Computed values

| Crystal | Symmetry | Case | measured | Functional | Result |
|---|---|---|---|---|---|
| Zr$_{3}$MoN$_{4}$(11$\bar{2}$0) | P$\bar{6}$m2, No. 187 | t$_{film}$ = 4.7 Å | - | PBE | surface energy 1.83 J/m² |
| MoS2 | - | sheet | - | PBE | average in-plane Young's modulus Y$_{2D}$ 123.8 N/m |
| TiVO4 | Cmmm | (100) surface, 12.8 Å film | - | r2SCAN+D3(BJ)-ATM | ionisation energy 6.06 eV |
| Rb3Au3Sb2 | R-3m | - | volume = 32.49 Å³/atom (diffraction) | PET-MAD-S 1.6 (machine-learned potential) | average volume per atom 33.2 Å³/atom |
| Cs$_{2}$PdC$_{2}$ | P$\bar{3}$m1, No. 164 | boron on the carbon site, 1/12 substitution | - | r2SCAN | a 5.704 Å; unit-cell edge length c 5.305 Å; avg. dopant–NN distance 1.408 Å; volumetric strain based on volume per atom 1.438 % |
| BiSbSeTe$_{2}$ | - | 2D form | - | HSE06 | CBM depth below vacuum 4.29 eV |
| VW3Si8 | Immm | - | - | rev-vdW-DF2 | average DOS within approximately ±0.4 eV of the Fermi level 0.251 states/eV per atom |
| ordered W$_{0.5}$Mo$_{0.5}$Se$_{2}$ | P$\bar{3}$m1, No. 164 | niobium on the tungsten site, dopant: Nb, 25% | - | PBE+D3(BJ) | a 3.293 Å; unit-cell edge length c 25.40 Å; doped-site bond distance d$_{avg}$, averaged over the 6 nearest neighbours 2.570 Å; volumetric strain based on volume per atom 0.668 % |
| TlYS$_{2}$(11$\bar{2}$0) | R$\bar{3}$m, No. 166 | t$_{film}$ = 5.9 Å | - | PBEsol | ionisation energy 4.22 eV |
| ordered Hf$_{0.25}$Zr$_{0.5}$Ti$_{0.25}$O$_{2}$ | I$\bar{4}$, No. 82 | neutral oxygen vacancy (3-fold site), supercell of 24 atoms | - | r2SCAN | average outward displacement of the defect's nearest neighbors -0.026 Å; maximum change in position of a host atom 0.215 Å |
| NaBiTe$_{2}$ | R$\bar{3}$m, No. 166 | - | - | PBE | average volume per atom 33.6 Å³/atom |
| HfSiO4 | I41/amd | (110) surface, 7.0 Å film | - | PW91 | ionisation energy 7.92 eV |